First-principles data

U2Nb in P6/mmm | LDA+SOC | mean atomic volume 18.2 Å³ per atom
CaPb2S3 in P-3m1 | r²SCAN+SOC | calculated lowest direct bandgap 0.982 eV
PbCdS2 in P3m1 | r²SCAN | lattice parameter a 4.197 angstrom | length of lattice vector c 7.853 angstrom | calculated density 5.319 g cm⁻³ | mean NN distance 2.617 angstrom
Pb4H6Cl10Si4 in P-1 | HSE06+D3 | lattice parameter a 6.983 angstrom | unit-cell parameter b 9.768 angstrom | length of lattice vector c 10.12 angstrom | calculated density 3.237 g cm⁻³ | mean NN distance 1.927 angstrom | shortest Pb–neighbor distance in the first coordination shell 1.756 angstrom
Hf4C3N in Cmmm | PBEsol | bulk modulus B0 265 GPa
Tl2PdF3Br in Amm2 | PBEsol | hole effective mass (harmonic mean over directions) 0.900 m₀ | VRH shear modulus G 8.30 GPa | Young's modulus (Voigt–Reuss–Hill average) 22.18 GPa | Voigt-Reuss-Hill Poisson ratio ν_VRH 0.337 | polycrystalline longitudinal sound velocity 2.171 km/s
AgYTe2 in I-42d | SCAN | hole effective mass (harmonic mean over directions) 1.315 m₀
As2S3 in P21/m | LDA | mean atomic volume 20.9 Å³ per atom [lab value: As2S3 (P21/c): volume 23.14 Å³/atom (diffraction)]
MnIrCoAl in P4/nmm | rVV10 | mean atomic volume 13.1 Å³ per atom
CoCu2 in P-3m1 | LDA (remark: doubtful: it includes the strain energy of another functional's geometry) | formation enthalpy 0.13 eV/atom
CoLa2C2 in I4/mmm | PBEsol | calculated density 6.690 g cm⁻³ | mean NN distance 2.113 angstrom | lattice parameter a 3.844 angstrom | length of lattice vector c 12.12 angstrom | ⟨d⟩ from the Co site to its 2 NNs 1.769 angstrom
Ag3AlF8 in C222, +2% uniaxial strain parallel to [100] | PBEsol | calculated bandgap 0.00 eV
AuAlSe2 in I-42d | M05 | calculated bandgap 2.40 eV
PbCu2O2 in I41/amd | PBEsol+U | calculated bandgap 0.86 eV [lab value: PbCu2O2 (C2/c): band gap 1.7 eV (powder, optical measurement)]
HgZn3Se3Te in R3m | PET-OMAD-S (machine-learned potential) (remark: without LO-TO splitting) | top zone-centre optical mode 229 cm-1
MnF3 in C2/c, up-down-up-down spin configuration | PBEsol | D(E) averaged from about 0.4 eV below to about 0.4 eV above EF 0.548 states/eV per atom | maximum local spin moment 3.385 μ_B | ΔE vs. the calculation with initially parallel spins 354.9 meV per Mn atom [lab value: MnF3 (monoclinic, C2/c): ordered moment 4 μB (for Mn, 4.2 K)]